Crystal & Symmetry & Case & Method & Remark & Bulk modulus K [GPa] & experiment \\
\hline
platinum (Pt) & Fm$\bar{3}$m, #225 & - & MEAM (force field) & - & 289 & bulk modulus 276 GPa (fcc, 298 K, annealed) \\
fluorite titanium dioxide & Fm$\bar{3}$m, #225 & - & DFT (PBEsol) & - & 272 & TiO2 (rutile, P42/mnm): bulk modulus 215 GPa \\
Zn3SeTe2 & P3m1 & - & PET-OMat-S+D3(BJ) (machine-learned potential) & - & 52 & - \\
praseodymium nitride (PrN) & Fm$\bar{3}$m, #225 & - & MACE-MPA-0 (machine-learned potential) & - & 144 & - \\
Ag2HgSnSe4 & I-42m & - & DFT (PBEsol) & - & 54 & - \\
Li$_2$TaPO$_6$ & R3, #146 & - & CHGNet 0.3.0+D3(BJ) (machine-learned potential) & - & 95 & - \\
CaCdBr$_4$ & C2/m, #12 & fixed CaCdCl$_4$ cell & PBE+D3(BJ) & - & 48 & - \\
Pb3HfTi2O9 & P4mm & - & SevenNet-l3i5 (machine-learned potential) & doubtful: it relaxed to a cell whose proportions differ from the given one's by over 8% & 57 & - \\
Ruddlesden-Popper Sr2ZrO4 & I4/mmm & at 4 GPa & PET-OMat-S (machine-learned potential) & - & 135 & - \\
fcc Ir & Fm-3m & - & MACE-MPA-0 (machine-learned potential) & - & 447 & bulk modulus 355 GPa (fcc) \\
Na & Im-3m & - & PBEsol+D3(BJ) & - & 10 & bulk modulus 6.4 GPa (298 K) \\
Mg$_2$PI & R3m, #160 & fixed Mg$_2$PBr cell & PBE+D3(BJ) & - & 44 & - \\
ordered Cd$_{0.5}$Zn$_{0.5}$Se & P3m1, #156 & - & r2SCAN meta-GGA & - & 56 & - \\
AuAg$_2$Sn & P$\bar{6}$m2, #187 & - & DFT (PBEsol) & - & 98 & - \\
gamma-copper(I) bromide & F$\bar{4}$3m, #216 & - & PBE+U & - & 36 & bulk modulus 36.6 GPa (powder, high-pressure neutron diffraction) \\
TaIrO$_4$ & P2$_1$/c, #14 & - & PET-OMat-S (machine-learned potential) & - & 236 & - \\
YTlO$_3$ & R32, #155 & - & r2SCAN meta-GGA & - & 141 & - \\
Au2PdSn3 & P-3m1 & - & MACE-MPA-0 (machine-learned potential) & - & 79 & - \\
BaZnC$_2$O$_6$ & R$\bar{3}$m, #166 & - & DFT (PBEsol) & - & 85 & - \\
Ga6Te2Se3S & Cm & - & PET-OMAD-S+D3(BJ) (machine-learned potential) & - & 34 & - \\
Zn$_6$SSe$_5$ & R3, #146 & - & r2SCAN meta-GGA & - & 67 & - \\
Al7N2P3As2 & Cm & - & GFN1-xTB (tight binding) & - & 70 & - \\
Cd$_4$Zn$_3$Se$_7$ & Imm2, #44 & - & Stillinger-Weber (force field) & - & 61 & - \\
antifluorite magnesium silicide & - & - & DFT-LDA & - & 59 & bulk modulus 55 GPa \\
cubic indium nitride & - & - & r2SCAN meta-GGA & - & 140 & InN (wurtzite, P63mc): bulk modulus 144 GPa (X-ray diffraction) \\
rocksalt gallium nitride & - & - & GFN1-xTB (tight binding) & - & 118 & bulk modulus 208 GPa (rock salt, high-pressure phase, bulk sample, high-pressure X-ray diffraction) \\
w-boron nitride & P6$_3$mc, #186 & - & PET-MAD-S 1.6 (machine-learned potential) & - & 364 & bulk modulus 375 GPa (synchrotron powder diffraction in a diamond anvil cell to 66 GPa) \\
PZT 50/50 (Pb$_2$ZrTiO$_6$) & P4/mmm, #123 & - & DFT (PBE) & - & 165 & PbZr0.5Ti0.5O3 (alloy): bulk modulus 76 GPa (ceramic, sample possibly porous) \\
Cs$_2$FBr & P4/mbm, #127 & - & vdW-DF-C09 & - & 22 & - \\
cubic cesium germanium bromide & - & - & MACE-MPA-0 (machine-learned potential) & - & 23 & - \\
C15 NaPt$_2$ & Fd$\bar{3}$m, #227 & under an applied pressure of 2.5 GPa & DFT (PBE) & - & 137 & - \\
Ta$_2$NbC$_3$ & P$\bar{6}$, #174 & - & PET-OMat-S (machine-learned potential) & - & 251 & - \\